DFT results

| Crystal | Space group | System | Theory | Remark | Calculated band gap [eV] | observed |
|---|---|---|---|---|---|---|
| C₄H₇BrINTe₂ | Cc | at 9 GPa | hybrid DFT (HSE06) | - | 1.9 | - |
| rhombohedral lanthanum gallate | R-3c | at 3 GPa | SCAN0 | - | 6.9 | LaGaO3 (Pnma) at ambient pressure: band gap = 4.4 eV |
| ordered PbAl₀.₅Ga₀.₅SnH | P3m1 | - | SG4 | - | 0.0 | - |
| HfNi₄Au | F-43m | - | TM | - | 0.0 | - |
| chromium diarsenide (CrAs₂) | Pa-3 | - | PBEsol+SOC | - | 0.0 | - |
| PuCu₂Si₂ | I4/mmm | - | hybrid DFT (HSE06) | - | 0.0 | - |
| Ta₂W₃C₂N₃ | Amm2 | -3% biaxial strain in the (010) plane | optB88-vdW | - | 0.0 | - |
| K₂CeAg₂S₄ | C2/m | -4.5% uniaxial strain along [001] | hybrid DFT (HSE06) | doubtful: the pseudopotential, basis or grid may have caused an error | 1.4 | - |
| InGeO3 | P-31m | - | hybrid DFT (HSE06) | - | 2.7 | - |
| Mn₈Ge | I4/mmm | -1.6% biaxial strain in the (001) plane | HSEsol | - | 0.0 | - |
| C₆H₄Br₂O₂S | Pc | -1% biaxial strain in the (001) plane | rVV10 | - | 2.6 | - |
| ordered GaGeTe₀.₇₅S₀.₂₅ | Pm | - | rev-vdW-DF2 | - | 0.3 | - |
| BaYSb | I4/mmm | on the lattice of BaYBi | DFT (r2SCAN) | - | 0.0 | - |
| FeMnNi₃ | Imm2 | - | HSE03 | - | 0.0 | - |
| orthorhombic Sb2Se3 | Pnma | +1.5% shear strain between [001] and [010] | DD-RSH-CAM | - | 1.3 | unstrained Sb2Se3 (orthorhombic, Pnma): band gap = 1.2 eV |
| ordered ZnSn₀.₅Ge₀.₅WO₆ | P-3 | - | M11 | - | 9.4 | - |